DFT results

Q: What does PBE+D2 give for LiVC2O6 (R32, rhombohedral)?
A: The magnetic moment is 0.20 μB/atom.

Task: estimate the PBE result for tetragonal lanthanum oxychloride (+4.5% biaxial strain in the (100) plane, other dimensions held).
Answer: average nearest-neighbor distance 2.690 Å, shortest O–neighbor distance in the first coordination shell 2.381 Å and longest O–X distance (X = first-shell neighbor) 2.468 Å

Q: What does r2SCAN give for Pd4Se3S5 (R3, rhombohedral) (+1.6% biaxial strain in the (0001) plane)?
A: The density of states N(E) averaged over approximately EF ± 0.4 eV is 0.566 states/eV per atom, the strain energy Es is 3.741 meV/atom and the mean in-plane stress σ∥ (positive = tensile) is 2.047 GPa.

Task: estimate the PBEsol result for Si5C4Ge (Cm, monoclinic) (+1% uniaxial strain along [100]).
Answer: unit cell dimension a 10.90 Å, unit-cell parameter b 3.155 Å, lattice constant c 8.035 Å, calculated density 3.605 g cm⁻³, average nearest-neighbor distance 1.946 Å and shortest Si–neighbor distance in the first coordination shell 1.892 Å

Task: estimate the PBEsol result for Ta5Nb (P2/m, monoclinic) (+1% biaxial strain in the (001) plane).
Answer: volume per atom 17.8 Å³/atom

Q: What does PBEsol give for GeSn2N4 (P21/m) (+3% uniaxial strain along [001])?
A: The volume per atom is 15.3 Å³/atom.

Task: estimate the HSE06 result for GaBAs2 (R3m, rhombohedral).
Answer: calculated lowest direct bandgap 1.005 eV

Task: estimate the PET-OMat-S (machine-learned potential) result for ZrVSi2 (Pmn21, orthorhombic).
Answer: minimum optical phonon frequency ω_min at the Γ point (imaginary modes negative) 161.0 cm⁻¹

Task: estimate the r2SCAN result for NaGdSSe (R3m, rhombohedral).
Answer: magnetic moment 1.75 μB/atom

Q: What does PBEsol give for MgAl2ZrO6 (P4/mmm, tetragonal)?
A: The Hill-averaged shear modulus GH is 121.9 GPa, the Young's modulus (Voigt–Reuss–Hill average) is 306.9 GPa, the C11 is 423.0 GPa, the C12 is 105.6 GPa and the C13 is 118.4 GPa.

Task: estimate the PET-OMAD-S (machine-learned potential) result for CdHgSSe (R3m, rhombohedral) (+2.4% uniaxial strain along [0001]).
Answer: volume per atom 26.9 Å³/atom

Q: What does PBEsol give for InGa2N3 (P3m1, trigonal)?
A: The unit cell dimension a is 3.293 Å, the lattice constant c is 16.23 Å, the calculated density is 6.458 g cm⁻³ and the average nearest-neighbor distance is 1.982 Å.

Q: What does AM05 give for HfSi2O6 (C222, orthorhombic)?
A: The electron band mass is 0.58 m0.

Q: What does HSE06@PBE give for HfZr3O8 (Cmmm, orthorhombic)?
A: The calculated lowest direct bandgap is 5.407 eV.

Q: What does PBE+D3(BJ) give for K3TeF (Pm-3m, cubic) (+1.2% biaxial strain in the (001) plane)?
A: The electron band mass is 0.28 m0.

Task: estimate the PBEsol result for rock-salt silver chloride (Fm-3m, cubic).
Answer: calculated lowest direct bandgap 3.044 eV
In experiments on it, the smallest direct gap is 5.1 eV (roughly, at an unstated temperature, from the absorption edge).